[PBEsol] Ga5Sb3Se3 (Pmm2, no. 25): shear modulus (VRH average) = 18.58 GPa, VRH Young's modulus = 47.21 GPa, polycrystalline Poisson's ratio ν (Hill average) = 0.271, polycrystalline longitudinal sound velocity = 3.375 km s⁻¹, transverse sound velocity vt of the polycrystalline aggregate = 1.892 km s⁻¹, ΘD (elastic) = 207.3 K
[PET-OMat-S (machine-learned potential)] Ir6WNb (P-6m2, no. 187): shear modulus (VRH average) = 182.5 GPa, VRH Young's modulus = 458.4 GPa, c11 = 567.4 GPa, c12 = 182.6 GPa, c13 = 166.7 GPa, c33 = 652.3 GPa
[PBEsol] BiCdCsCl6 (P312, no. 149): shear modulus (VRH average) = 4.76 GPa, VRH Young's modulus = 12.82 GPa, c11 = 25.86 GPa, c12 = 15.31 GPa, c13 = 10.09 GPa
[HSE06] AlInBAs3 (P3m1, no. 156): shear modulus (VRH average) = 42.69 GPa, VRH Young's modulus = 107.9 GPa, c11 = 123.7 GPa, c12 = 43.51 GPa, c13 = 42.57 GPa, c33 = 192.8 GPa
[PET-OMat-S (machine-learned potential)] In3ZrHf2 (Cmmm, no. 65): shear modulus (VRH average) = 47.50 GPa, VRH Young's modulus = 122.4 GPa, polycrystalline Poisson's ratio ν (Hill average) = 0.288, polycrystalline longitudinal sound velocity = 3.988 km s⁻¹, transverse sound velocity vt of the polycrystalline aggregate = 2.174 km s⁻¹, ΘD (elastic) = 258.3 K
[PBEsol] La3O4Br (P4/mmm, no. 123): shear modulus (VRH average) = 18.69 GPa, VRH Young's modulus = 50.50 GPa, c11 = 148.8 GPa, c12 = 50.75 GPa, c13 = 22.02 GPa
[SevenNet-0 (machine-learned potential)] Ir2WV (Cmmm, no. 65): shear modulus (VRH average) = 70.53 GPa, VRH Young's modulus = 196.4 GPa, polycrystalline Poisson's ratio ν (Hill average) = 0.393, polycrystalline longitudinal sound velocity = 4.778 km s⁻¹, transverse sound velocity vt of the polycrystalline aggregate = 2.010 km s⁻¹, ΘD (elastic) = 276.1 K
[MACE-MPA-0 (machine-learned potential)] Cr4MnMgSe8 (F-43m, no. 216): shear modulus (VRH average) = 20.14 GPa, VRH Young's modulus = 54.69 GPa, c11 = 83.07 GPa, c12 = 54.38 GPa, c44 = 25.29 GPa, polycrystalline Poisson's ratio ν (Hill average) = 0.357
[PET-OMat-S (machine-learned potential)] BiLi2Rb (R3m, no. 160): shear modulus (VRH average) = 5.71 GPa, VRH Young's modulus = 15.02 GPa, c11 = 40.47 GPa, c12 = 7.43 GPa, c13 = 1.41 GPa, c33 = 25.68 GPa
[MACE-MPA-0 (machine-learned potential)] Nb2La5O12 (C2/m, no. 12): shear modulus (VRH average) = 48.16 GPa, VRH Young's modulus = 128.6 GPa, polycrystalline Poisson's ratio ν (Hill average) = 0.335, polycrystalline longitudinal sound velocity = 5.706 km s⁻¹, transverse sound velocity vt of the polycrystalline aggregate = 2.843 km s⁻¹, ΘD (elastic) = 379.1 K
[PET-OMat-S (machine-learned potential)] VW4NbC6 (P-6m2, no. 187): shear modulus (VRH average) = 218.8 GPa, VRH Young's modulus = 540.9 GPa, c11 = 621.2 GPa, c12 = 184.9 GPa, c13 = 163.3 GPa, c33 = 827.4 GPa
[PET-OMAD-S (machine-learned potential)] RhSi2 (Fm-3m, no. 225): shear modulus (VRH average) = 35.54 GPa, VRH Young's modulus = 99.48 GPa, c11 = 192.0 GPa, c12 = 151.8 GPa, c44 = 52.06 GPa, max. Γ phonon freq. (computed cell) = 363.6 1/cm
[PET-OMAD-S (machine-learned potential)] Pt4Nb3Ta (Fmm2, no. 42): shear modulus (VRH average) = 102.8 GPa, VRH Young's modulus = 268.8 GPa, max. Γ phonon freq. (computed cell) = 239.1 1/cm, ΔH_mix relative to NbPt (Pmma) and TaPt (Pmma) = -2.127 meV/atom, polycrystalline Poisson's ratio ν (Hill average) = 0.307, polycrystalline longitudinal sound velocity = 4.779 km s⁻¹
[PET-OMAD-S (machine-learned potential)] IrTiSi (Pnma, no. 62): shear modulus (VRH average) = 95.10 GPa, VRH Young's modulus = 247.1 GPa, polycrystalline Poisson's ratio ν (Hill average) = 0.299, polycrystalline longitudinal sound velocity = 5.647 km s⁻¹, transverse sound velocity vt of the polycrystalline aggregate = 3.024 km s⁻¹, ΘD (elastic) = 414.5 K
[PBEsol] LuYRbF7 (Amm2, no. 38): shear modulus (VRH average) = 25.92 GPa, VRH Young's modulus = 68.27 GPa, polycrystalline Poisson's ratio ν (Hill average) = 0.317, polycrystalline longitudinal sound velocity = 4.485 km s⁻¹, transverse sound velocity vt of the polycrystalline aggregate = 2.322 km s⁻¹
[PBEsol] Sc3NaK2Se6 (Cm, no. 8): shear modulus (VRH average) = 25.02 GPa, VRH Young's modulus = 63.06 GPa, max. Γ phonon freq. (computed cell) = 283.4 1/cm, ΔH_mix relative to KScSe2 (R3m) and NaScSe2 (R3m) = 9.153 meV/atom, polycrystalline Poisson's ratio ν (Hill average) = 0.260, polycrystalline longitudinal sound velocity = 4.400 km s⁻¹
[PET-OMat-S (machine-learned potential)] TiHg2Cu3 (P-3m1): shear modulus (VRH average) = 17.87 GPa, VRH Young's modulus = 50.55 GPa, c11 = 150.6 GPa, c12 = 87.64 GPa, c13 = 62.73 GPa, c33 = 156.4 GPa
[MACE-MPA-0 (machine-learned potential)] AlIn5As2Sb4 (P3m1, no. 156): shear modulus (VRH average) = 18.70 GPa, VRH Young's modulus = 49.23 GPa, c11 = 75.63 GPa, c12 = 32.21 GPa, c13 = 26.39 GPa, c33 = 80.43 GPa
[PET-OMat-S (machine-learned potential)] Ag2W (Immm, no. 71): shear modulus (VRH average) = 36.27 GPa, VRH Young's modulus = 100.5 GPa, polycrystalline Poisson's ratio ν (Hill average) = 0.386, polycrystalline longitudinal sound velocity = 3.858 km s⁻¹, transverse sound velocity vt of the polycrystalline aggregate = 1.662 km s⁻¹, ΘD (elastic) = 218.1 K
[PBEsol] Ba4SeS5 (Cm, no. 8): shear modulus (VRH average) = 16.62 GPa, VRH Young's modulus = 43.80 GPa, max. Γ phonon freq. (computed cell) = 398.9 1/cm, ΔH_mix relative to Ba2Se3 (Cmc21) and Ba2S3 (Cmc21) = 0.625 meV/atom, polycrystalline Poisson's ratio ν (Hill average) = 0.318, polycrystalline longitudinal sound velocity = 3.686 km s⁻¹
[PET-MAD-S 1.6 (machine-learned potential)] AlIrHfSr (F-43m, no. 216): shear modulus (VRH average) = 23.96 GPa, VRH Young's modulus = 67.29 GPa, c11 = 176.5 GPa, c12 = 87.46 GPa, c44 = 15.41 GPa, polycrystalline Poisson's ratio ν (Hill average) = 0.404
[PBEsol] silver sulfide (Ag2S) (P212121, no. 19): shear modulus (VRH average) = 19.19 GPa, VRH Young's modulus = 53.89 GPa, polycrystalline Poisson's ratio ν (Hill average) = 0.404, polycrystalline longitudinal sound velocity = 3.885 km s⁻¹, transverse sound velocity vt of the polycrystalline aggregate = 1.559 km s⁻¹, ΘD (elastic) = 203.0 K [observed: Ag2S (α, monoclinic, P21/c): Debye temperature = 70 K]
[MACE-MPA-0 (machine-learned potential)] Mn3Ti2Gd (P4/mmm, no. 123) (remark: not the ground state): shear modulus (VRH average) = 37.78 GPa, VRH Young's modulus = 96.28 GPa, c11 = 123.0 GPa, c12 = 30.96 GPa, c13 = 48.33 GPa, c33 = 143.8 GPa
[PET-MAD-S 1.6 (machine-learned potential)] LaIrAs2 (R-3m): shear modulus (VRH average) = 54.98 GPa, VRH Young's modulus = 139.5 GPa, c11 = 214.1 GPa, c12 = 68.01 GPa, c13 = 64.65 GPa, c33 = 118.3 GPa
[PBEsol] barium arsenide (Ba3As2) (P-3m1, no. 164): shear modulus (VRH average) = 15.02 GPa, VRH Young's modulus = 39.22 GPa, c11 = 57.31 GPa, c12 = 31.09 GPa, c13 = 21.22 GPa, c33 = 45.51 GPa
[MACE-MPA-0 (machine-learned potential)] Pd6Ge2S (P-62m, no. 189) (remark: doubtful: it relaxed to a cell whose proportions differ from the given one's by over 8%): shear modulus (VRH average) = 21.54 GPa, VRH Young's modulus = 61.32 GPa, c11 = 180.4 GPa, c12 = 145.4 GPa, c13 = 128.8 GPa, c33 = 123.7 GPa
[MACE-MPA-0 (machine-learned potential)] Cu2Rh (P-62m, no. 189): shear modulus (VRH average) = 24.67 GPa, VRH Young's modulus = 70.31 GPa, c11 = 208.8 GPa, c12 = 148.0 GPa, c13 = 105.0 GPa, c33 = 272.0 GPa
[MACE-MPA-0 (machine-learned potential)] ScGa2AlSb4 (C2/m): shear modulus (VRH average) = 12.95 GPa, VRH Young's modulus = 35.48 GPa, polycrystalline Poisson's ratio ν (Hill average) = 0.370, polycrystalline longitudinal sound velocity = 3.254 km s⁻¹, transverse sound velocity vt of the polycrystalline aggregate = 1.478 km s⁻¹, ΘD (elastic) = 170.9 K
[PET-MAD-S 1.6 (machine-learned potential)] Au2Ag2Sr (I4/mmm, no. 139): shear modulus (VRH average) = 20.74 GPa, VRH Young's modulus = 56.32 GPa, c11 = 75.68 GPa, c12 = 54.78 GPa, c13 = 57.91 GPa, c33 = 113.3 GPa
[PET-OMAD-S (machine-learned potential)] rhodium (Rh) (R-3m, no. 166): shear modulus (VRH average) = 154.2 GPa, VRH Young's modulus = 392.5 GPa, ΔE vs. FCC = 18.02 meV/atom, polycrystalline Poisson's ratio ν (Hill average) = 0.272, polycrystalline longitudinal sound velocity = 6.236 km s⁻¹, transverse sound velocity vt of the polycrystalline aggregate = 3.488 km s⁻¹ [observed: Rh (Fm-3m): shear modulus = 153 GPa, Young's modulus = 370 GPa, Poisson's ratio = 0.26 (polycrystal, 295 K), longitudinal speed of sound = 6190 m/s, transverse speed of sound = 3470 m/s]
[PET-OMat-S (machine-learned potential)] AlGaSc3N5 (R3m, no. 160): shear modulus (VRH average) = 58.92 GPa, VRH Young's modulus = 155.7 GPa, c11 = 246.5 GPa, c12 = 97.81 GPa, c13 = 82.10 GPa, c33 = 295.0 GPa
[PET-OMAD-S (machine-learned potential)] Sr6Te2S3Se (C2, no. 5): shear modulus (VRH average) = 26.94 GPa, VRH Young's modulus = 66.37 GPa, max. Γ phonon freq. (computed cell) = 223.0 1/cm, ΔH_mix relative to Sr6S5Se (C2/m) and Sr6Te5Se (C2/m) = 33.46 meV/atom, polycrystalline Poisson's ratio ν (Hill average) = 0.232, polycrystalline longitudinal sound velocity = 4.197 km s⁻¹